Computed values

crystal, symmetry, system, measured, functional, remark, result
NbMoS2Se2, "P-6m2, hexagonal", -, -, r2SCAN+rVV10, -, atomic volume 20.1 Å³ per atom
CeScSi, "I4/mmm, tetragonal", -2% biaxial strain parallel to (001), -, r2SCAN+SOC, -, magnetic moment per atom 0.67 μ_B/atom
SrTeF6, "C2/m, monoclinic", -, -, rev-vdW-DF2, -, atomic volume 23.1 Å³ per atom
Ru2CoAl4, R-3m, "+2% uniaxial strain along [11-20], other dimensions held", -, hybrid DFT (HSE06), -, density of states within about 0.2 eV of the Fermi energy 0.293 states/eV per atom; E(ε) − E(0) 5.026 meV atom⁻¹; uniaxial tensile stress (negative in compression) 5.573 GPa
SrPdCl6, "R-3, rhombohedral", -, -, N12, -, conduction-band effective mass 2.49 m_0
SrCo2In2, I4/mmm, -, -, hybrid DFT (HSE06), -, density of states within about 0.2 eV of the Fermi energy 0.493 states/eV per atom; elastic stiffness coefficient c11 55.22 GPa; elastic stiffness coefficient c12 109.4 GPa; elastic stiffness coefficient c13 61.08 GPa; elastic stiffness coefficient c33 118.2 GPa; elastic stiffness coefficient c44 41.37 GPa
LiBaScSb2, "I-4m2, tetragonal", -, -, DFT (PBEsol), -, E_form -0.93 eV atom⁻¹
Sc4Zr2In2ON, "I4/mmm, tetragonal", -, -, optB86b-vdW, -, density of states within about 0.2 eV of the Fermi energy 0.688 states/eV per atom
barium oxide, "P6_3mc, hexagonal", at the lattice parameters of PbO, unstrained BaO (Fm-3m): highest zone-centre phonon 146 cm⁻¹ (infrared TO mode), r2SCAN+rVV10, without LO-TO splitting, highest Γ-point phonon frequency 410 1/cm
BaCdCu2P2, "P-3m1, trigonal", -, -, DFT (PBEsol), -, elastic stiffness coefficient c33 101.8 GPa; elastic stiffness coefficient c44 29.94 GPa; Poisson's ratio (Voigt–Reuss–Hill average) 0.324; longitudinal acoustic velocity (polycrystalline average) 4.441 km s⁻¹; polycrystalline shear wave velocity 2.267 km s⁻¹; Debye temperature ΘD from the average sound velocity 285.1 K
InScTi2Ag2, I4mm, -, -, HISS, doubtful, atomic volume 19.4 Å³ per atom
Ba2Sr2AsSbBr2, "P2/m, monoclinic", -, -, DFT (r2SCAN), -, Sr–neighbour distance averaged over the 6 closest atoms 3.389 angstrom; Ba–neighbour distance averaged over the 6 closest atoms 3.377 angstrom
CaPdAlSi2, "I-4m2, tetragonal", +1.2% biaxial strain parallel to (100), -, hybrid DFT (HSE06), without LO-TO splitting, highest Γ-point phonon frequency 426 1/cm
NiAs-type scandium monotelluride, "P6_3/mmc, hexagonal", -, -, DFT (r2SCAN), -, E_form -1.36 eV atom⁻¹
Sc5YN6, "P2/m, monoclinic", -, -, hybrid DFT (HSE06), doubtful, conduction-band effective mass 0.24 m_0
Y2ZnSnN4, Pm, -, -, TASK, -, conduction-band effective mass 0.18 m_0
ZnCuSi, "F-43m, cubic", -, -, DFT (PBEsol), -, density of states within about 0.2 eV of the Fermi energy 0.297 states/eV per atom; average vF 10.66 10⁵ m/s; GH 33.80 GPa; isotropic Young's modulus in the Voigt–Reuss–Hill (VRH) scheme 91.72 GPa; elastic stiffness coefficient c11 137.7 GPa; elastic stiffness coefficient c12 91.41 GPa
AgCu5, "P-62m, hexagonal", -, -, PBEsol+D3(BJ), -, atomic volume 11.8 Å³ per atom
TaVCrRu, "P4mm, tetragonal", -, -, DFT (PBEsol), -, atomic volume 13.7 Å³ per atom
Zr5Pt3, P-4m2, -, -, hybrid DFT (HSE06), -, atomic volume 18.9 Å³ per atom
Ti3VCN, "Imm2, orthorhombic", -, -, DFT-LDA, -, density of states within about 0.2 eV of the Fermi energy 0.516 states/eV per atom
L11 PtPd, "R-3m, rhombohedral", -, -, DFT (r2SCAN), -, (ρλ)_ab 4.278 10⁻¹⁶ Ω m²; out-of-plane (c-axis) ρλ product 5.026 10⁻¹⁶ Ω m²
SiSbTe3, "P2_1/m, monoclinic", -, -, r2SCAN+rVV10, -, lowest ω_opt(Γ) (< 0 if imaginary) 33.47 1/cm
CaTi2N3, "Immm, orthorhombic", -, -, DFT (PBEsol), -, "density of states within about 0.2 eV of the Fermi energy 0.368 states/eV per atom; GH 103.3 GPa; isotropic Young's modulus in the Voigt–Reuss–Hill (VRH) scheme 260.2 GPa; Drude plasma energy ħω_p averaged over directions 2.984 eV; bulk resistivity × MFP, directional mean 20.32 10⁻¹⁶ Ω m²; Poisson's ratio (Voigt–Reuss–Hill average) 0.260"
K2Mg2AsSb, P4mm, -, -, optPBE-vdW, -, atomic volume 29.8 Å³ per atom
YSbSe4, P-1, at 0.5 GPa, -, r2SCAN+D3(BJ), -, calculated min. direct gap 1.000 eV
La2Ir, "P-3m1, trigonal", -, -, vdW-DF, -, atomic volume 35.2 Å³ per atom
Ti2TaCd, "Fm-3m, cubic", -, -, rVV10, -, E_form 0.14 eV atom⁻¹
Mg4MnSe2Te3, "Imm2, orthorhombic", -, -, hybrid DFT (HSE06), not the ground state, largest local magnetic moment (spin contribution) 4.655 μ_B
MgCuP, "P6_3mc, hexagonal", -, -, DFT (r2SCAN), -, atomic volume 14.8 Å³ per atom
TiCrN2, "P4/mmm, tetragonal", -, -, DFT (r2SCAN), -, magnetic moment per atom 0.64 μ_B/atom
H3OI, "R3m, rhombohedral", -, -, r2SCAN+D3(BJ), -, lowest ω_opt(Γ) (< 0 if imaginary) 150.7 1/cm